Calculations on cubic PbOsNbLi (F-43m) with MACE-MPA-0+D3(BJ) (machine-learned potential) (remark: without LO-TO splitting) yield a top optical phonon of 380 cm-1. When unstrained VScO4 (I41/amd) is measured, the volume is 11.72 Å³/atom (diffraction). With vdW-DF2, we obtain for scheelite-type VScO4 (I41/a) (biaxial ε∥ = +1.5%, (001) plane) a volume of 11.4 Å³/atom. With HSE06, we obtain for cubic CuPt (Pm-3m) (remark: without LO-TO splitting) a top optical phonon of 213 cm-1. With PBEsol, we obtain for tetragonal Li3PS4 (I-42m) a volume of 19.1 Å³/atom. With TASK, we obtain for AlGa2NO7 (Cm) (remark: doubtful) a mean electron mass of 8.74 m_e. Calculations on tetragonal Co2CaB2N (I4/mmm) with HSE06 (remark: doubtful: the cell isn't fully relaxed) yield a net moment of 0.56 μB/atom. Calculations on cubic SnNiCuSc (F-43m) (with the lattice vectors of ScPtNiSn) with PBEsol yield a net moment of 0.00 μB/atom. With HSE06, we obtain for trigonal CuAuLa2Ge2 (P3m1) a density of states within about 0.2 eV of the Fermi level of 0.265 states/eV per atom. Calculations on tetragonal Ru6WNbSi4 (I4/mmm) (uniaxial strain ∥ [001]: -1%) with PBEsol yield a density of states within about 0.4 eV of the Fermi level of 0.481 states/eV per atom, an energy relative to the unstrained cell of 1.229 meV/atom and a uniaxial stress, positive in tension of -3.433 GPa. With PBEsol, we obtain for monoclinic In2BaTeSe3 (C2) (biaxial ε∥ = -3%, (100) plane) a calculated band gap of 1.38 eV. Calculations on tetragonal Al6Cu2PtRu3 (I4mm) with optB86b-vdW (remark: doubtful: it includes the strain energy of another functional's geometry) yield an energy of mixing from Ru2CuAl3 and Pt2CuAl3 in the P4/mmm structure of -21.31 meV/atom. Calculations on hexagonal BaAs (P-6m2) with MVS yield a mean electron mass of 0.22 m_e. Calculations on tetragonal PtTa (P4/mmm) with BEEF-vdW yield a bulk modulus of 238 GPa. In the lab, Pb0.8Sn0.2Te (alloy, Fm-3m) shows a band gap of 0.21 eV (300 K, p-type, near-surface region, from extrapolation of capacitance curve, electrolyte capacitance-voltage). Calculations on tetragonal SnPb4Te5 (I4/mmm) with HSE06 yield a calculated smallest direct gap of 0.867 eV. With r2SCAN, we obtain for KRb3Pd2H4 (Amm2) (-1.6% uniaxial strain along [010]) a volume of 22.7 Å³/atom. With HISS, we obtain for tetragonal MnV2 (I4/mmm) (biaxial ε∥ = -1.5%, (110) plane) a density of states within about 0.2 eV of the Fermi level of 0.350 states/eV per atom, a mean Fermi velocity of 5.728 10⁵ m/s, an energy relative to the unstrained cell of 7.657 meV/atom and a mean in-plane stress, positive in tension of -7.095 GPa.